First-principles data

[r2SCAN meta-GGA] rhombohedral Li₃SnSb₃Te₇ (space group R3, #146): ρ_calc = 5.61 g/cm^3, E_compound − E_competing phases = 18 meV atom⁻¹, cohesive energy = 2.73 eV/atom
[G0W0 with spin-orbit coupling] orthorhombic NbSbO₄ (space group Pna2₁, #33): calculated band gap = 4.12 eV [expt.: band gap 3.1 eV (powder, diffuse reflectance)]
[r2SCAN+rVV10] Li4SrAs2 (space group R-3m): formation enthalpy = -1.00 eV/atom
[r2SCAN+U] trigonal Li₂NiF₆ (space group P-31m, #162): incompressibility = 68 GPa
[HSE06 with spin-orbit coupling] monoclinic HfTiSe₂S₄ (space group Pm, #6): ΔE_g (smallest vertical gap minus band gap, HSE06 with SOC) = 0.27 eV, SOC-induced band gap narrowing (HSE06) = 0.03 eV
[r2SCAN meta-GGA] rhombohedral KPt₂Cu₂Sb₂ (space group R-3m, #166): magnetization M = 0.00 Bohr magnetons per atom
[optB86b-vdW] tetragonal HfTaTe (space group P4/nmm, #129): ρ_calc = 11.85 g/cm^3, E_compound − E_competing phases = 26 meV atom⁻¹, D(E_F) = 0.69 per eV per atom
[r2SCAN+rVV10] elpasolite Cs2NaLaBr6 (space group Fm-3m): atomic volume = 37.7 Å^3/atom
[r2SCAN meta-GGA] orthorhombic YSiH (space group Cmcm, #63): atomic volume = 15.0 Å^3/atom
[r2SCAN meta-GGA] cubic LaLuHgCd (space group F-43m, #216): formation enthalpy = -0.41 eV/atom
[r2SCAN meta-GGA] rhombohedral LaAlH₆ (space group R-3, #148): calculated direct band gap = 3.56 eV
[r2SCAN meta-GGA] elpasolite Cs2NaLaF6 (space group Fm-3m): calculated band gap = 7.62 eV
[r2SCAN, for the best-conducting or the mean polarisation] rhombohedral Na₅CN₂ (space group R-3m, #166): energy ħω_pl of the lowest plasma resonance (highest-conductivity or mean polarisation) = 3.69 eV
[r2SCAN+rVV10] monoclinic TiGeTe₆ (space group C2/m, #12): atomic volume = 29.8 Å^3/atom
[r2SCAN+D4] NbCO4 (space group Cmm2): wavenumber of the softest optical phonon = 76 1/cm, highest zone-centre vibrational frequency including the LO shift = 1798 1/cm, total width Δω of the hyperbolic spectral ranges = 791 1/cm, frequency of the softest polar mode = 76 1/cm
[r2SCAN meta-GGA] tetragonal RaPd₂P₂ (space group P4/mmm, #123): ρ_calc = 7.60 g/cm^3, E_compound − E_competing phases = -7 meV atom⁻¹, cohesive energy = 4.13 eV/atom, D(E_F) = 0.21 per eV per atom
[r2SCAN meta-GGA] orthorhombic MgHSCl (space group Pmn2₁, #31): atomic volume = 17.5 Å^3/atom
[DD-r2SCANH with spin-orbit coupling] Sb3AsO2S4 (space group P-1): smallest vertical gap relative to the band gap E_g, both from DD-r2SCANH = 0.00 eV
[PBE0] Al2VO4(PO4) (space group C2): calculated band gap = 6.17 eV
[r2SCAN+rVV10] tetragonal MgGa₂Se₄ (magnesium gallium selenide) (space group I-4, #82): magnetization M = 0.00 Bohr magnetons per atom
[r2SCAN meta-GGA] tetragonal AgLa₂O₄ (space group I4/mmm, #139): ρ_calc = 7.00 g/cm^3, cohesive energy = 5.89 eV/atom, D(E_F) = 0.078 per eV per atom
[DFT (PBEsol)] rhombohedral CaCN₂ (calcium carbodiimide) (space group R-3m, #166), window: 120 400: phonon frequency ω of the strongest Raman-active mode with 120 < ω < 400 cm⁻¹ = 248 1/cm, Raman scattering efficiency of the strongest peak in the 120–400 cm⁻¹ range = 579.7 10⁻⁹ per cm and steradian, total Raman scattering efficiency in the 120–400 cm⁻¹ range (excluding LO modes) = 579.7 10⁻⁹ per cm and steradian, integrated intensity of the strongest Raman peak between 120 and 400 cm⁻¹ relative to the total above 50 cm⁻¹ (LO modes excluded) = 77 %, maximum zone-center phonon frequency without the nonanalytic correction = 2050 1/cm [expt.: highest zone-centre phonon 2031 cm⁻¹ (powder, IR absorption)]
[r2SCAN+rVV10, with polar phonons by Feynman's polaron] KScSeS (space group R3m): large-polaron mass m_pol (holes) = 0.877 m_e
[phonons at Γ and the response to a field (r2SCAN+rVV10)] LuAgSe2 (space group P-3m1), temperature: 300, carriers: holes, doping: 19: static dielectric constant ε_s (AMSET input) = 19.9, effective polar optical phonon energy = 20 meV
[a learned potential, at 300 K with vibrations, on a structure that the potential relaxed and DFT didn't] orthorhombic Pt₂AlTaO₈ (space group Cmm2, #35): MLIP atomic volume at 300 K with phonon contributions = 10.53 Å^3/atom
[r2SCAN meta-GGA] Ac4Pd11Cu (space group I4/mmm): ρ_calc = 11.33 g/cm^3, E_compound − E_competing phases = 57 meV atom⁻¹, cohesive energy = 4.63 eV/atom, D(E_F) = 0.20 per eV per atom
[the Bethe-Salpeter equation (on r2SCAN's bands)] rhombohedral ScRhO₃ (space group R3c, #161): BSE binding energy of the lowest singlet exciton = 0.568 eV, energy difference ΔE between the lowest bright exciton and the lowest singlet state = 344 meV, total oscillator strength of the first bright excitonic transition = 0.76 per nm³, oscillator strength f of the lowest-energy bright exciton, maximized over light polarization = 1.1 per nm³, singlet–triplet energy gap ΔE_ST = 289.6 meV
[r2SCAN+rVV10] rhombohedral Sn₃S₂Cl₂ (space group R-3m, #166): formation enthalpy = -0.71 eV/atom
[r2SCAN+rVV10] LiSb3O7 (space group Pc): formation enthalpy = -1.71 eV/atom
[G0W0 with spin-orbit coupling] monoclinic NaGeTaO₅ (space group C2/c, #15): calculated band gap = 5.88 eV
[r2SCAN+rVV10] monoclinic Ti₂WS₈ (space group P2₁/m, #11): magnetization M = 0.00 Bohr magnetons per atom
[r2SCAN meta-GGA] tetragonal URh₂Pd (space group P4/mmm, #123): calculated band gap = 0.00 eV